h-YInO₃; TASK; calculated band gap 3.58 eV [measured: band gap 3.8 eV (powder, diffuse reflectance edge)]
tetragonal TlMg₃In₅Te₁₂ (space group I-4), Ag at an interstitial site; r²SCAN+rVV10; change in cell volume induced by one extra silver atom 40.3 Å^3
triclinic LiHgAl₃Si₃O₁₂ (space group P-1); r2SCAN; net magnetic moment μ 0.00 Bohr magnetons per atom
rhombohedral Cs₁₂Pd₅C₁₀ (space group R-3); r2SCAN; ρ_calc 4.86 g/cm³; formation energy ΔEcp relative to the most competing phases 54 meV per atom; cohesive energy per atom 3.88 eV atom⁻¹; D(EF) 0.37 per eV per atom
Fe3CuAl4 (space group P4/mmm); r2SCAN; largest site-resolved magnetic moment 2.19 μ_B; saturation magnetisation μ_0M_s 0.00 T; magnitude of the spin polarization at the Fermi level 0.00 %; min(E_non-FM) − EFM -64 meV per magnetic atom
tetragonal Cs₂K (space group P4₂/mnm), (101)-oriented surface; r2SCAN; E_surf 0.08 J m-2
rhombohedral CsTlMgSnO₄ (space group R3); HSE06; V/N 19.1 Å³ per atom
trigonal Ta₄Al₂C₃ (space group P-3m1), (01-13)-oriented surface; r2SCAN; E_surf 1.73 J m-2
cubic Y₆Nb₂₁C₂₆ (space group Fm-3m); r2SCAN; calculated band gap 0.00 eV
NbS2Cl2 (space group C2/m); G0W0 from r²SCAN (with r²SCAN's spin-orbit coupling added); calculated Eg^dir (G0W0+SOC) 2.72 eV; calculated G0W0+SOC direct–fundamental gap difference 0.00 eV
rhombohedral LiAlZr₆I₁₂ (space group R-3), (21-31)-oriented surface; r²SCAN+rVV10; E_surf 0.29 J m-2
Ni3In2Si2 (space group P21/m); r2SCAN; V/N 15.1 Å³ per atom
orthorhombic Sr₂LaAlO₅ (space group Fmmm); an estimate of Ce³⁺'s light (r²SCAN+U ΔSCF and a learned potential's force constants, scaled to measurement); est. Ce(III) 5d-to-4f transition energy in emission 2.22 eV
monoclinic CaY₂HfTe₆ (space group C2/m); r2SCAN; net magnetic moment μ 0.00 Bohr magnetons per atom
GaAl3O6 (space group Pmma); HSE06; V/N 9.6 Å³ per atom
GaAlO3 (space group R-3), neutral O vacancy; HSE06; vacancy-induced change in total magnetic moment 0.00 μ_B
SmRu2Si2 (space group Pnma), (102) surface; r2SCAN; WF 3.47 eV
Hf7O13(CO3) (space group P21); r2SCAN; shear modulus G 82 GPa; modulus of elasticity in tension 203 GPa
Zn3BeTe4 (space group P3m1); r²SCAN+rVV10; V/N 26.7 Å³ per atom
triclinic MgNiIn₄Al₄F₃₀ (space group P-1); r²SCAN+rVV10; ρ_calc 4.33 g/cm³; formation energy ΔEcp relative to the most competing phases 6 meV per atom; cohesive energy per atom 4.67 eV atom⁻¹
Ag3Ta4S8 (space group P63mc); r2SCAN; bulk elastic modulus 91 GPa
orthorhombic CoSe₂ (space group Pbcn); r2SCAN; calculated band gap 0.00 eV [measured: CoSe2 (Pa-3): band gap 0 eV (a metal, no gap)]
Ti5Si3 (space group P63/mcm), (0001) surface; r2SCAN; WF 3.18 eV [measured: Ti5Si3 (P63/mcm): work function 3.71 eV]
MgNb2Se4 (space group Pbcn); r2SCAN; V/N 20.8 Å³ per atom
monoclinic Hg₄Cd₅ZnTe₂S₈ (space group C2); r²SCAN+rVV10; shear modulus G 16 GPa; modulus of elasticity in tension 44 GPa
orthorhombic CsKSe₂ (space group Pmmn); HSE06; calculated direct gap Eg^dir 2.38 eV; calculated energy gap including spin-orbit interaction 2.08 eV
orthorhombic GeSiB₆ (space group Imma); DD-RSH-CAM with spin-orbit coupling; calculated DD-RSH-CAM direct–fundamental gap difference Eg,dir − Eg 0.13 eV
trigonal MgRe₂N₄ (space group P-3m1), (0001)-oriented surface; r2SCAN; WF 7.29 eV
monoclinic KSbS₂ (space group P2₁/c); PBEsol; shear modulus G 6 GPa; modulus of elasticity in tension 15 GPa
monoclinic Li₂Ti₄N₅ (space group C2/m); r2SCAN; elongation of the Wulff shape 1.23; Wulff shape flatness 1.05; relative area of the most exposed facet family in the Wulff construction 51 %; weighted surface energy γ̄ (Wulff shape) 1.27 J m-2; formation energy at a particle size of 5 nm -1.394 eV atom⁻¹; sphericity of the Wulff shape 0.85
Pb3Zr2TiO12 (space group P2/c), (010) surface; band alignment in G0W0 (on r²SCAN's bands) (remark: about 0.9 eV less on a face of like energy); E_vac − E_VBM at the G0W0 level 8.37 eV; one-shot GW electron affinity at the most stable facet 6.52 eV
hexagonal Sc₂CSe (space group P6₃/mmc), (10-10)-oriented surface; r2SCAN; r²SCAN adsorption energy of N -0.78 eV